Calculated properties

PET-MAD-S 1.6 (machine-learned potential) run on tetragonal AgGaS₂, -0.75% strain applied along the [001] axis (remark: without LO-TO splitting) finished: top optical phonon = 347 cm-1; vs experiment: unstrained AgGaS2 (I-42d): highest zone-centre phonon = 368.3 cm⁻¹ (E(TO) mode)
r2SCAN run on BaPO₃ (space group Fm3̄m) finished: lowest optical phonon at the zone centre (negative if imaginary) = -498.6 cm⁻¹
PBEsol run on Sr₂Al₃Zn (space group R3̄m) finished: elastic constant C33 = 104.0 GPa, elastic constant C44 = 35.38 GPa, Drude plasma energy (mean over directions) = 5.348 eV, Drude plasma energy (in the basal plane) = 5.507 eV, Drude plasma energy (along c) = 5.013 eV, resistivity times mean free path, ρλ (mean over directions) = 12.12 10⁻¹⁶ Ω m²
PBEsol run on Cs₃Ag₂AuCl₆ (space group C2/m) (remark: doubtful) finished: hole mass (harmonic mean over directions) = 3.003 m_e
PBEsol run on Sc₂CuGa (space group P4/mmm) (remark: without LO-TO splitting) finished: top optical phonon = 270 cm-1
GFN1-xTB (tight binding) run on Al₄PAs₂Sb (space group P4̄2m), +2.4% [110] uniaxial strain, lateral dimensions fixed finished: energy relative to the unstrained cell = 3.693 meV/atom, uniaxial stress, positive in tension = 2.211 GPa
PBE0 run on CsYSeTe (space group R3m) finished: theoretical smallest direct gap = 3.473 eV
PET-OMat-S (machine-learned potential) run on TiMoCAs (space group P-6m2) finished: lowest optical phonon at the zone centre (negative if imaginary) = 102.5 cm⁻¹
SCAN0 run on CsNaLiTaS4 (space group I-4), at 1 GPa finished: theoretical band gap = 4.5 eV
PBEsol run on Sc₄Ta₄Sn₃Ge (space group I4mm) finished: volume = 20 Å³/atom
PET-OMAD-S (machine-learned potential) run on Y₆InBiO₂ (space group Fm3̄m), -0.5% strain applied along the [110] axis (remark: without LO-TO splitting) finished: top optical phonon = 423 cm-1
HSE06 run on TiTa₄ (space group R3̄m), -3.6% biaxial (0001) strain at constant perpendicular cell length (remark: without LO-TO splitting) finished: top optical phonon = 207 cm-1
PBEsol run on RbAlBr₆ (space group P1) finished: volume = 38 Å³/atom
r2SCAN run on BaZnAg₂Ga (space group I4mm) finished: density of states within about 0.4 eV of the Fermi level = 0.495 states/eV per atom, highest zone-centre vibration of the computed cell = 160.2 cm⁻¹, energy of mixing from BaZn3Ga and BaAg3Ga in the I4mm structure = 1.210 meV/atom
PBEsol run on Nb₂Ir₃ (space group Immm) finished: density of states within about 0.2 eV of the Fermi level = 0.880 states/eV per atom, shear modulus (Hill average) = 123.0 GPa, Young's modulus (Hill average) = 323.8 GPa, Poisson's ratio (Hill average) = 0.316, longitudinal speed of sound in a polycrystal = 5.262 km/s, transverse speed of sound in a polycrystal = 2.729 km/s
HSE06+D3 run on CaAgSeCl (space group R3̄m), +3% equibiaxial strain in (0001) finished: lowest optical phonon at the zone centre (negative if imaginary) = 45.71 cm⁻¹